First-principles data

| formula | symmetry | case | functional | remark | computed Eg (direct) [eV] | expt. |
|---|---|---|---|---|---|---|
| Y₂ZnO₄ | R3m | -4.5% (11-20) biaxial strain | GW (G0W0@PBE) | - | 3.776 | - |
| stannic sulfide | - | ultrathin sheet, biaxial strain ε∥ = +3% | PBEsol | - | 1.776 | - |
| Cu2ZnSnS4 | I-4 | -1% uniaxial strain along [001] | PBEsol | doubtful: the gap is so narrow that the bands may be crossed or inverted | 0.130 | - |
| aluminium trifluoride | Pm-3m | +2% equibiaxial strain in (001), other strain components zero | HSE06@PBE | - | 10.53 | unstrained AlF3 (R-3c): band gap = 11.0 eV (approximate value) |
| brucite (MgH₂O₂) | - | applied [0001]–[1-100] shear of +2.25% | GW (G0W0@PBE) | - | 7.425 | - |
| NaLaHf2O6 | P4/mmm | - | PW91 | - | 3.659 | - |
| Al2SeS | P-6m2 | +1.5% biaxial strain in the (0001) plane | GW (G0W0@PBE) | - | 3.205 | - |
| Pb₂GaSbO₆ | P4/mmm | uniaxial strain ∥ [110]: +0.75% | HSE06@PBE | - | 1.867 | - |
| pyrite-type ruthenium diselenide | - | - | revPBE | - | 0.629 | - |
| KLaZr₂Se₆ | P4/mmm | 3 GPa | HSE06 | doubtful: the step to a band edge, which was taken from another method's bands, may not hold here | 0.789 | - |
| AgInAsCl | I2₁2₁2₁ | +2% (001) biaxial strain | PW91 | - | 0.414 | - |
| BiSb₅Te₉ | - | ultrathin sheet, -2% in-plane uniaxial strain perpendicular to the shortest lattice vector | HSE06@PBE | - | 1.251 | - |
| SnSi₃O₈ | P3m1 | - | r2SCAN+rVV10 | - | 3.838 | - |
| TiSiO4 | Cmmm | - | PBE | - | 1.067 | - |
| caesium cadmium fluoride | Pm-3m | keeping the CsMgF₃ lattice | SCAN | - | 6.746 | - |
| GaAlO3 | R-3 | -3% uniaxial strain along [11-20] | PBE | - | 3.918 | GaAlO3 (alloy, R-3c): band gap = 6.45 eV (film, XPS energy-loss onset) |
| InGaAlN₃ | Cm | +2.4% equibiaxial strain in (010), other strain components zero | r2SCAN+rVV10 | - | 1.181 | - |
| ZnGaAlO₄ | Imma | +1.5% (100) biaxial strain | PBEsol | - | 2.958 | - |
| Ba₂S₃ | I4₁md | - | HSE06@PBE | - | 2.550 | - |
| Ba2SrHf3O9 | P-3m1 | - | HSE06 | - | 5.340 | - |
| zinc-blende gallium monophosphide | - | - | PW91 | - | 1.566 | smallest direct gap = 2.76 eV (E0 transition) |
| HfZrSnS₆ | P3m1 | +2.25% (0001) biaxial strain | PBE+D3(BJ) | - | 1.343 | - |
| ZrWO₅ | Pm | - | HSE06@PBE | - | 2.758 | - |
| Li6O2ClI | P4/mmm | - | PBE+D3(BJ) | - | 4.427 | - |
| MgCd₂ZnTe₄ | Cm | +2% (001) biaxial strain | PBEsol+D3(BJ) | - | 0.750 | - |
| Cd5HgS6 | P3m1 | +2.25% shear strain between [0001] and [11-20] | HSE06@PBE | - | 1.543 | - |
| aluminium nitride | P6₃/mmc | - | LDA | - | 2.742 | AlN (F-43m): smallest direct gap = 5.93 eV (film, spectroscopic ellipsometry) |
| SiGe₃C₄ | P-43m | -3% (111) biaxial strain | HSE06@PBE | - | 2.340 | - |
| SnGeSi₂O₈ | Cmm2 | - | HSE06@PBE | - | 4.469 | - |
| Ga4P2AsSb | P-42m | - | PBE | - | 0.167 | - |
| Mg₃CdZn₂Te₆ | Pm | - | r2SCAN | - | 1.688 | - |
| InGa3Se2S2 | P3m1 | - | HSE06@PBE | - | 1.477 | - |